* KCl2 (C2/m, monoclinic): vdW-DF-cx theoretical minimum direct energy gap 2.307 eV
* SrCaMoO5 (P1): DFT-PBEsol theoretical minimum direct energy gap 2.942 eV
* Ca2ZrSnO6 (Pmm2), on the lattice of Pb2ZrSnO6: DFT-HSE06 theoretical minimum direct energy gap 4.602 eV
* Lu2Cu2SrPbS6 (Amm2), -1.5% uniaxial strain along [100]: DFT-HSE06 theoretical minimum direct energy gap 2.704 eV, mh* (harmonic average over directions) 1.728 m_0, E(ε) − E(0) 1.546 meV/atom, σ (uniaxial, tension positive) -1.582 GPa
* yttrium phosphate (P6_222, hexagonal): evGW@r2SCAN theoretical minimum direct energy gap 8.160 eV; vs experiment: YPO4 (I41/amd): optical gap = 8.55 eV (powder, 7 K, exciton peak in VUV luminescence excitation spectrum)
* Pb5Mg2Se2Te5 (R3m, rhombohedral), +1.5% equibiaxial strain in (0001): SCAN+rVV10 theoretical minimum direct energy gap 0.710 eV
* Ge2Sn4Se5Te (P3m1, trigonal): N12 theoretical minimum direct energy gap 0.364 eV
* SrCaV2O7 (C2, monoclinic), with the lattice vectors of CaCdV2O7: DFT-r2SCAN theoretical minimum direct energy gap 3.860 eV
* CsTaAs2O8 (C2/m, monoclinic): LAK theoretical minimum direct energy gap 3.850 eV
* C2H4S2 (Pna2_1, orthorhombic), at p = 4.5 GPa: HSE06+D3 theoretical minimum direct energy gap 3.033 eV
* PdS2Br6 (P-1, triclinic), at p = 2 GPa: rev-vdW-DF2 theoretical minimum direct energy gap 0.901 eV
* CaSnC2O6 (R-3, rhombohedral), -1.5% equibiaxial strain in (0001): DFT-HSE06 theoretical minimum direct energy gap 4.662 eV, mh* (harmonic average over directions) 3.103 m_0, E(ε) − E(0) 2.235 meV/atom, mean biaxial stress (tension positive) -1.627 GPa
* lithium azide (R-3m, rhombohedral), +1.12% shear deformation between [0001] and [1-100]: evGW0@r2SCAN (remark: doubtful: the step to a band edge, which was taken from another method's bands, may not hold here) theoretical minimum direct energy gap 7.985 eV
* HfZrSi2C4 (P3m1, trigonal): DFT (LDA) theoretical minimum direct energy gap 0.837 eV
* In4AlP4As (R3m, rhombohedral): CAM-B3LYP (remark: doubtful: the k-mesh, or the interpolation on it, may be too coarse) theoretical minimum direct energy gap 4.582 eV
* Ti2SnS3Se3 (P3m1, trigonal), with the lattice vectors of Hf2SnS3Se3: r2SCAN+rVV10 theoretical minimum direct energy gap 0.237 eV
* MgZnBi4Se8 (R3m): DFT-r2SCAN theoretical minimum direct energy gap 1.316 eV
* Sr2SnBr8 (C2/m, monoclinic): DD-r2SCANH theoretical minimum direct energy gap 2.851 eV, median optical transition energy 9.245 eV
* B-tantalum pentoxide (C2/c, monoclinic), uniaxial [100] strain of +2.25%: GW (G0W0@r2SCAN) theoretical minimum direct energy gap 4.719 eV; vs experiment: unstrained Ta2O5 (Amm2): band gap = 4.0 eV (powder, diffuse reflectance)
* rhombohedral potassium niobate (R3m, rhombohedral), -4.5% biaxial strain parallel to (11-20), zero out-of-plane strain: DD-RSH-CAM theoretical minimum direct energy gap 5.328 eV
* Cu2ZnSiS4 (Pmn21), +4.5% uniaxial strain along [010], other dimensions held: DFT-r2SCAN theoretical minimum direct energy gap 1.671 eV; vs experiment: unstrained Cu2ZnSiS4 (wurtz-stannite, Pmn21): smallest direct gap = 3.32 eV (300 K)
* titanium disulfide (R-3m, rhombohedral), at p = 3 GPa: HSE06+D3(BJ) (remark: doubtful) theoretical minimum direct energy gap 1.156 eV
* C5FeO5 (C2/c, monoclinic): DFT-HSE06 theoretical minimum direct energy gap 4.868 eV
* Sb2AsS2 (C2/m), +2.25% biaxial strain in the (001) plane: HSE06+D3 theoretical minimum direct energy gap 0.725 eV, E(ε) − E(0) 5.075 meV/atom, mean biaxial stress (tension positive) 1.503 GPa
* calcium nitride chloride (R-3m, rhombohedral): AM05 theoretical minimum direct energy gap 2.317 eV
* Cd3Be5Se4Te4 (R3m, rhombohedral): DFT-HSE06 theoretical minimum direct energy gap 1.136 eV
* zinc-blende boron nitride: revTPSS theoretical minimum direct energy gap 9.203 eV; vs experiment: BN (hexagonal (layered), P63/mmc): smallest direct gap = 6.42 eV (film, 300 K, photocurrent excitation spectroscopy)
* Sr2TaNO3 (Immm, orthorhombic): GLLB-SC theoretical minimum direct energy gap 2.196 eV
* SiGeO4 (I-4, tetragonal), +3.6% shear deformation between [100] and [001]: HSEsol theoretical minimum direct energy gap 6.767 eV
* C22H14N2O2S (C2/c, monoclinic): DFT (LDA) theoretical minimum direct energy gap 1.627 eV
* NaHgS (C2/m, monoclinic): DFT-HSE06 theoretical minimum direct energy gap 2.940 eV, mh* (harmonic average over directions) 0.806 m_0
* CaCd2P2 (P-3m1, trigonal), -1% equibiaxial strain in (0001): TPSS theoretical minimum direct energy gap 1.001 eV; vs experiment: unstrained CaCd2P2 (P-3m1): band gap = 1.58 eV (powder, photoluminescence)